Computed values

Fe2RuAl3 (P4/mmm) was studied in r2SCAN meta-GGA, where its heat of formation equals -0.4 eV/atom.

AlInZn3N4 (P21/c, no. 14) was studied in r2SCAN meta-GGA, where its volume per atom equals 12 Å3/atom.

Within r2SCAN+rVV10, In2SnO5 (P-1) is found to have a heat of formation of -1.9 eV/atom.

Within HSE06 hybrid DFT, orthorhombic TaBiO4 is found to have a magnetic moment of 0.0 Bohr magnetons per atom.

AuCu2Ge (Pmma, no. 51) was studied in r2SCAN meta-GGA, where its volume per atom equals 16 Å3/atom.

Within r2SCAN+rVV10, FeLa2S4 (P21/c, no. 14) is found to have an E_hull (compound itself excluded from the hull) of 62 meV per atom.

Within r2SCAN+rVV10, V3Se5 (C2/m, no. 12) is found to have a ρ of 4.85 g cm⁻³, an E_hull (compound itself excluded from the hull) of 65 meV per atom, an atomization energy per atom of 4.44 eV/atom and a DOS at EF of 0.36 per eV per atom.

VGd2O5 (Cm, no. 8) was studied in r2SCAN+U, where its volume per atom equals 12 Å3/atom.

Na5Co4O9 (C2/m) was studied in r2SCAN+U (remark: the magnetic order is undecided), where its magnetic moment equals 0.1 Bohr magnetons per atom.

MnCr7Si16 (P4/mmm, no. 123) was studied in r2SCAN meta-GGA, where its volume per atom equals 12 Å3/atom.

Within r2SCAN+rVV10, Ni5MgAs4 (P-1, no. 2) is found to have a heat of formation of -0.3 eV/atom.

Mn3Cu3Ge2 (P-6m2) was studied in r2SCAN meta-GGA, where its highest magnetic moment on any atom equals 3.46 μ_B, its magnetization equals 0.00 T, its absolute spin polarisation at the Fermi level equals 0.00 % and its energy gain of the FM state over the most stable alternative spin configuration equals -139 meV per magnetic atom.

Within PET-MAD, harmonic, on a structure that the potential relaxed and DFT didn't, IrSnTeSe6 (P-31c, no. 163) is found to have a wavenumber of the lowest-lying q = 0 optical phonon computed with an ML potential (negative for an unstable mode) of 22 cm^-1, a highest Γ-point phonon frequency without LO-TO splitting (machine-learning potential) of 210 cm^-1, a minimum phonon frequency over cell-doubling q-points with a machine-learned interatomic potential (negative values denote imaginary frequencies) of 16 cm^-1, a MLIP minimum phonon frequency ω_min (negative if imaginary, otherwise 0) of 0 cm^-1, a MLIP maximum phonon frequency of 210 cm^-1 and a ⟨ωph⟩ (ML potential) of 132 cm^-1.

Within r2SCAN+rVV10, PtK2 (P63/mmc, no. 194) is found to have a heat of formation of 0.0 eV/atom.

Within r2SCAN+rVV10, Mn2VS4 (Imma) is found to have a heat of formation of -1.1 eV/atom.

Al3Re5Hf2 (R-3m, no. 166) was studied in r2SCAN meta-GGA, where its heat of formation equals -0.1 eV/atom.

Within r2SCAN+rVV10, Al2Ga4Te3S3 (Cmc21, no. 36) is found to have a volume per atom of 26 Å3/atom.

Within r2SCAN meta-GGA, AlNbO3 (P321) is found to have a heat of formation of -2.8 eV/atom.

Within r2SCAN meta-GGA, Mn(N2H4)(SO4) (Pccn) is found to have a volume per atom of 9 Å3/atom. In the lab, it shows a volume of 9.55 Å³/atom (293 K, diffraction).

Ba3Pb2(BO3)3Cl (C2221) was studied in r2SCAN meta-GGA, where its ion-clamped dielectric constant (r²SCAN) equals 3.57.

Within r2SCAN+rVV10, Ni2TeS (Pmmn, no. 59) is found to have a heat of formation of -0.3 eV/atom.

a (111)-oriented MnMo surface (Fd-3m, no. 227) was studied in DFT (PBEsol), where its work function equals 4.0 eV.

ZnSiO3 (Fmmm, no. 69) was studied in r2SCAN meta-GGA, where its volume per atom equals 16 Å3/atom. Experiment gives ZnSiO3 (C2/c) a volume of 11.05 Å³/atom (diffraction).

RuLa2NaO6 (P21/c, no. 14) was studied in r2SCAN meta-GGA, where its magnetic moment equals 0.0 Bohr magnetons per atom.